Calculated properties

GGA-PBEsol gives Mg$_{2}$NiN$_{2}$ (space group C2/m) (-1.5% biaxial strain in the (001) plane) (remark: without LO-TO splitting) a highest optical phonon frequency at Γ of 711 cm^-1. HSE06+D3(BJ) gives SnPt$_{2}$Se$_{6}$ (space group R$\bar{3}$) a theoretical energy gap of 0.93 eV. DD-r2SCANH+SOC gives lanthanum scandate (space group P$\bar{6}$m2) a theoretical energy gap of 4.10 eV. Experimentally, LaScO3 (Pnma) has a band gap of 6.0 eV (onset of optical conductivity). PET-MAD-S 1.6 (machine-learned potential) predicts that ordered ZnSnAs$_{1.5}$Sb$_{0.5}$ (space group C2) (-2.4% biaxial strain in the (001) plane) has a strain energy E$_{s}$ of 9.860 meV/atom and a direction-averaged in-plane stress σ$_{ip}$ (positive for tension) of -2.506 GPa. rVV10 predicts that Hf$_{2}$TiTe$_{6}$ (space group P$\bar{3}$m1) has a lowest optical phonon frequency at Γ (imaginary shown as negative) of 18.89 cm^-1. HSE predicts that BiFeO3 (space group R-3c) has a highest spin moment of any atom of 4.248 μB. Measurements on BiFeO3 (R3c) find an ordered moment of 3.75 μB (for Fe). GGA-PBEsol gives Na3TeF (space group Pm-3m) (+2.4% uniaxial strain along [111]) a theoretical energy gap of 2.13 eV. MACE-MPA-0 (machine-learned potential) predicts that tetragonal molybdenum monoboride (+0.8% biaxial strain in the (100) plane) has a strain energy E$_{s}$ of 2.654 meV/atom and a direction-averaged in-plane stress σ$_{ip}$ (positive for tension) of 5.072 GPa. r2SCAN0 gives ordered Mg$_{0.5}$Zn$_{0.5}$S$_{0.5}$Se$_{0.5}$ (space group P$\bar{4}$m2) a theoretical energy gap of 4.25 eV. DD-r2SCANH gives YInGaAlN$_{4}$ (space group Pm) a theoretical lowest direct bandgap of 2.965 eV. HSEsol predicts that ZrPt$_{2}$Ga (space group P6$_{3}$/mmc) (remark: without LO-TO splitting) has a highest optical phonon frequency at Γ of 230 cm^-1. GGA-PBEsol gives ordered Cd$_{0.25}$Zn$_{0.25}$Hg$_{0.5}$Se$_{0.75}$Te$_{0.25}$ (space group Cm) a mean atomic volume of 28.4 Å3/atom. GGA-PBEsol predicts that ordered PbS$_{0.25}$Se$_{0.5}$Te$_{0.25}$ (space group C2/m) (remark: without LO-TO splitting) has a highest optical phonon frequency at Γ of 174 cm^-1. mBEEF gives La$_{2}$PtPdP$_{2}$ (space group P$\bar{6}$m2) an average DOS within approximately ±0.2 eV of the Fermi level of 0.283 states/eV per atom. r2SCAN+rVV10 gives Rh$_{5}$Pb (space group P2/m) an average DOS within approximately ±0.4 eV of the Fermi level of 1.211 states/eV per atom. MGGAC gives TaMo4 (space group R-3m) an average DOS within approximately ±0.2 eV of the Fermi level of 0.469 states/eV per atom.